1. Ni₆InSn intermetallic (space group P-6m2, no. 187): optB86b-vdW density of states within about 0.4 eV of the Fermi level 1.097 states/eV per atom
2. Y₄AgZn intermetallic (space group P4/mmm, no. 123): HISS calculated band gap 0.00 eV
3. ordered Sn₀.₂₅Ge₀.₇₅S₀.₅Te₀.₅ (space group Pm, no. 6), Al on the Ge site (Al_Ge) (next to 1 S), 1 of 12 replaced: PBEsol lattice constant a 6.040 Å, lattice constant b 4.068 Å, lattice constant c 7.991 Å, mean distance from the doped site to its nearest neighbour 2.422 Å, change in volume per atom -1.732 %
4. yttrium scandium aluminum nitride (Y₃ScAl₂N₆) (space group C2/m, no. 12): MACE-MPA-0 (machine-learned potential) transverse speed of sound in a polycrystal 4.258 km/s, elastic Debye temperature 603.9 K
5. EuGa₂Al₂ intermetallic (space group I4/mmm, no. 139): PBEsol magnetic moment 1.40 μB per atom; vs measured: saturation moment per atom 1.4 μB (tetragonal ordered BaAl4-type, Al on 4d and Ga on 4e, single crystal, 1.8 K, magnetisation isotherms up to 7 T)
6. ordered Sn₀.₂Ge₀.₈Se₀.₈Te₀.₂ (space group R3m, no. 160), (11-20) surface, film thickness 6.0 Å: PBEsol electron affinity 4.28 eV
7. ordered CdIn₀.₅Al₁.₅O₄ (space group Cm, no. 8): r2SCAN+D3(BJ) calculated widest gap near the Fermi level 1.758 eV, calculated gap between filled and empty levels 1.758 eV
8. ordered Sn₀.₃₁₂₅Ge₀.₅₆₂₅Si₀.₁₂₅ (space group Cm, no. 8): r2SCAN lattice constant a 7.259 Å, lattice constant b 4.191 Å, lattice constant c 27.68 Å